First-principles data

Q: What does r²SCAN+rVV10 give for C₄H₄CoN₂O₁₀V₄ [P2₁/m]?
A: The effective electron mass at 6° to the a direction is 2.1 m₀ and the electron effective mass along a direction 6° from the reciprocal axis c* is 18 m₀.

Q: What does HSE06 give for RbNaMgO2 [C2/c]?
A: The computed electronic band gap is 4.26 eV.

Q: What does r2SCAN give for Sc2AgSn [Fm-3m]?
A: The density ρ is 6.21 g/cm³.

Q: What does r²SCAN shifted to the HSE06 gap give for KHf2N3 [Cmcm]?
A: The computed excess of the optical onset over the energy gap is 0.00 eV, the direct-transition absorption onset at α = 10 × 10⁴ cm⁻¹ is 3.69 eV, the direct optical absorption coefficient α at λ = 589 nm is 7.6 per μm and the ideal PCE at 0.5 μm absorber thickness (direct transitions only) is 28.1 %.

Task: estimate the r²SCAN+rVV10 result for AgPH₂Se₂ [C2/m].
Answer: formation energy -0.10 eV/atom

Task: estimate the r2SCAN result for Ti3AgC [Pm-3m].
Answer: D(E_F) 0.45 per eV per atom

Task: estimate the r2SCAN result for Pd₁₂FeSc₃ [P4/mmm].
Answer: Sc 3d PDOS per atom integrated over occupied states 1.7, Sc 3d-band center vs. E_F (occupied states) -2.59 eV, Fe 3d PDOS per atom integrated over occupied states 6.3, Fe 3d-band center vs. E_F (occupied states) -4.02 eV, Pd 4d PDOS per atom integrated over occupied states 9.3 and Pd 4d-band center vs. E_F (occupied states) -2.77 eV

Q: What does r2SCAN give for ordered Ba₀.₅Sr₀.₅Pd₅ [Pmmm]?
A: The computed electronic band gap is 0.00 eV.

Task: estimate the r²SCAN+rVV10 result for Sr2CaTe3 [Immm].
Answer: second-order elastic constant C44 17.3 GPa, second-order elastic constant C55 39.4 GPa and second-order elastic constant C66 17.3 GPa

Task: estimate the r²SCAN+rVV10 result for InY₃Te₂ [Immm].
Answer: average Bader volume of Y 17.6 Å3, average Bader volume of In 41.8 Å3 and average Bader volume of Te 40.6 Å3

Task: estimate the r2SCAN result for Sr2ZnGe2 [C2/m].
Answer: ρ × λ (worst axis) 281 ×10⁻¹⁶ Ω m²

Q: What does r²SCAN+rVV10 give for C₆H₇ClN₂O₂ [P1̄]?
A: The effective electron mass at 4° to the [011] direction is 2.1 m₀, the effective electron mass at 15° to the [011̄] direction is 4.7 m₀ and the electron effective mass at 6° from the normal to the bc plane is 13 m₀.

Q: What does r2SCAN give for Mg2AuAl3 [P63/mmc]?
A: The ε_2^inter(3 eV) is 16 and the ε_2^inter(5 eV) is 3.3.

Task: estimate the r2SCAN result for Zn₃Pt₁₂Ni [P4/mmm].
Answer: largest local spin moment inside an integration sphere 0.99 μB

Q: What does r2SCAN give for RhBa₃O₆ [C2/m]?
A: The energy above hull (E_hull) is 43 meV per atom, the cohesive energy is 4.96 eV/atom and the density ρ is 6.08 g/cm³.

Task: estimate the r2SCAN result for Nb12CuAl3 [Pmmm].
Answer: Nb 4d PDOS per atom integrated over occupied states 4.3, Nb 4d-band center vs. E_F (occupied states) -1.90 eV, Cu 3d PDOS per atom integrated over occupied states 9.6, Cu 3d-band center vs. E_F (occupied states) -3.46 eV, Al 3p PDOS per atom integrated over occupied states 2.2 and Al 3p-band center vs. E_F (occupied states) -2.54 eV

Task: estimate the r²SCAN with spin–orbit coupling result for AlGaBa₂Te₅ [Cmc2₁].
Answer: spin splitting of the valence band 0.00 meV, spin splitting Δ_CB 18 meV and coefficient α of the linear-in-k spin splitting in the conduction band 0.67 eV Å

Task: estimate the r2SCAN result for GaAuAg₂Y₄ [R3̄m].
Answer: ρ × λ (worst axis) 18.2 ×10⁻¹⁶ Ω m²

Q: What does r²SCAN+rVV10 give for CdK₄Br₆ [R3̄c]?
A: The formation energy is -1.74 eV/atom.

Q: What does r²SCAN+U+rVV10 shifted to the HSE06 gap give for Mn₂ZnCs₃Cl₉ [R3m]?
A: The direct-transition absorption onset at α = 1 × 10⁴ cm⁻¹ is 4.85 eV, the computed excess of the optical onset over the energy gap is 0.29 eV, the direct-transition absorption onset at α = 10 × 10⁴ cm⁻¹ is 5.80 eV, the direct optical absorption coefficient α at λ = 589 nm is 0.00 per μm and the ideal PCE at 0.5 μm absorber thickness (direct transitions only) is 0.0 %.

Task: estimate the r²SCAN+rVV10 result for ScCuTe₂ [R3m].
Answer: Te 5p PDOS per atom integrated over occupied states 4.7 and occupied Te 5p band center relative to the valence band maximum -3.33 eV

Q: What does r2SCAN give for CaLaGa2 [Amm2]?
A: The spectral position of the reflectivity minimum is 700 nm and the R_min at the reflectivity dip is 47 %.

Task: estimate the r2SCAN result for SnCo₂Sc₂ [Cmmm].
Answer: ε_2^inter(3 eV) 16 and ε_2^inter(5 eV) 7.9

Task: estimate the r2SCAN result for In₂Au₂Sr [I4/mmm].
Answer: atomic volume 24.9 Å³/atom
When In2Au2Sr (Pnma) is measured, the volume is 24.10 Å³/atom (273 K, diffraction).

Task: estimate the r2SCAN result for ZrGd₃O [Pm3̄m].
Answer: Zr quadrupolar coupling magnitude 1.46 MHz, highest pure quadrupole resonance frequency of zirconium 0.439 MHz, EFG V_zz (O) -0.43 ×10²¹ V/m², asymmetry parameter of the electric field gradient at O 0.00, O quadrupolar coupling magnitude 0.267 MHz and highest pure quadrupole resonance frequency of oxygen 0.080 MHz

Task: estimate the r2SCAN result for Ag2Sc2US6 [C2/m].
Answer: total magnetic moment per atom 0.00 μB/atom

Task: estimate the r²SCAN+U+rVV10 shifted to the HSE06 gap result for SnMn₅Cl₁₂ [C2/m].
Answer: n(0) 1.90, electronic part of the relative permittivity (ε_el) 3.59, RI at 589 nm 1.94, long-wavelength Δn 0.066, birefringence Δn at 589 nm 0.072 and Abbe number 28

Q: What does r²SCAN shifted to the HSE06 gap give for Li2DyTmSe4 [P2/m]?
A: The n(0) is 2.47, the electronic part of the relative permittivity (ε_el) is 6.09, the RI at 589 nm is 2.64, the long-wavelength Δn is 0.110, the birefringence Δn at 589 nm is 0.152 and the direct-transition absorption onset at α = 1 × 10⁴ cm⁻¹ is 3.55 eV.

Task: estimate the r²SCAN+rVV10 result for C2H15MgNO11S [P-1].
Answer: mean Bader charge on nitrogen atoms -1.13 e, mean Bader charge on hydrogen atoms 0.54 e, mean Bader charge on magnesium atoms 1.78 e, mean Bader charge on carbon atoms 1.03 e, mean Bader charge on oxygen atoms -1.35 e and mean Bader charge on sulfur atoms 4.07 e

Task: estimate the r2SCAN result for InTl₂Fr [P2₁/m].
Answer: DOS(E_F) (with SOC) 0.49 per eV per atom

Q: What does HSE06 give for GaCuNa₂F₇ [C2/c]?
A: The computed electronic band gap is 4.66 eV.

Q: What does r2SCAN give for FeMnNbTi [F4̄3m]?
A: The D(E_F) is 0.26 per eV per atom.